According to PBE, a (11-20) slab of TaNbN2 (No. 187) (8.9 Å slab) has a work function of 4.03 eV.
According to PBEsol, the (110) surface of SnGeSb2 (I-42d) (8.6 Å film) has a work function of 4.29 eV.
According to PBEsol, a film with its surfaces parallel to the (100) planes of GeTe (thickness ~12 Å, Pb replacing the outermost Ge atoms) has a work function of 5.27 eV.
At the PBEsol level, a (100) film of Sc3In2N5 (about 9 Å thick ({211} on the underlying cubic axes), with Y for the outermost Sc) shows a work function of 3.19 eV.
At the PBEsol level, a (001) slab of Mo (No. 229) (6.3 Å slab) shows a work function of 3.96 eV. Measurements on it find a work function of 4.53 eV (bcc, single crystal, (001) face).
According to PBEsol, a (001) slab of NiS (No. 225) (11.6 Å slab) has a work function of 5.25 eV.
At the LDA+U level, a (110) slab of ZnCdO2 (No. 123) (9.0 Å slab) shows a work function of 4.98 eV.
According to PBE, a (101) slab of GdFe2Sb2 (No. 139) (3.8 Å slab) has a work function of 4.28 eV.
According to r2SCAN, the (110) surface of rock-salt ScS (Fm-3m) (7.3 Å film) has a work function of 3.05 eV.
According to PBEsol, a (110) slab of full-Heusler FeCo2In (6.2 Å slab) has a work function of 4.67 eV.
According to r2SCAN+rVV10, a film with its surfaces parallel to the (001) planes of Pt2GeSi (~7 Å thick, indexed on the ordered crystal's axes, outermost Ge replaced by Sn) has a work function of 4.78 eV.
At the r2SCAN level, a nanosheet of VS2 (remark: doubtful) shows a work function of 5.52 eV.
At the r2SCAN level, a (111) slab of L12 LiAl3 (11.6 Å slab) shows a work function of 4.02 eV.
According to PBE, the (001) surface of WNbSi4 (I41/amd) (16.0 Å film) has a work function of 4.26 eV.
According to r2SCAN, the (100) surface of ZrMoIr2Si2 (Pmn21) (5.7 Å film) has a work function of 4.53 eV.
At the rVV10 level, a (010) slab of ZrTiSi4 (No. 38) (7.2 Å slab) shows a work function of 4.54 eV.
At the PBE level, a (001) slab of rock-salt TaC (No. 225) (13.4 Å slab) shows a work function of 3.64 eV. As measured, it has a work function of 4.3 eV ((001) face, experiment quoted from Aizawa).
At the PBE level, a (10-10) slab of CdI2-type NiTe2 (16.6 Å slab) shows a work function of 4.75 eV. Experimentally, NiTe2 (P-3m1) has a work function of 4.5 eV (single crystal, (0001) face, 300 K, low-energy cutoff in two-photon photoemission).
According to LDA, a sheet of NbSnS4 (C2/m) (1 layer) has a work function of 5.92 eV.
At the LDA level, a (100) slab of TiW (No. 65) (7.8 Å slab) shows a work function of 4.03 eV.
At the LDA level, a (001) slab of B19 MoPt (14.7 Å slab) shows a work function of 5.44 eV.
At the WC level, a (100) slab of ThCr2Si2-type LaPd2As2 (6.5 Å slab) shows a work function of 3.84 eV.
At the PBE level, a (10-10) slab of TaNb2N3 (No. 189) (4.5 Å slab) shows a work function of 4.09 eV.
At the PBEsol level, a (110) slab of NbMoCr2N2 (No. 99) (6.4 Å slab) (remark: doubtful) shows a work function of 4.09 eV.
According to PBEsol, a (110) slab of CsRb3 (No. 225) (12.0 Å slab) has a work function of 2.22 eV.
According to PBE, the (10-10) surface of NiAs-type CrSb (P63/mmc) (3.5 Å film) has a work function of 4.75 eV.
According to r2SCAN, a (110) slab of CoCu2 (No. 139) (5.2 Å slab) has a work function of 4.57 eV.
At the LDA level, a (100) slab of Fe2Ni3 (No. 12) (10.7 Å slab) shows a work function of 4.29 eV.
According to LDA, a (11-20) slab of AuCuSn2 (No. 164) (4.3 Å slab) has a work function of 4.55 eV.
At the PBEsol level, a (110) slab of zinc-blende InBi (14.5 Å slab) shows a work function of 4.16 eV.
At the PBE+D3(BJ) level, a (111) slab of fcc Ag (9.4 Å slab) shows a work function of 4.48 eV. When it is measured, the work function is 4.6 eV (single crystal, (111) face, UPS secondary electron cutoff).
At the PBE level, a (110) slab of CsCl-type LaHg (13.8 Å slab) shows a work function of 3.14 eV.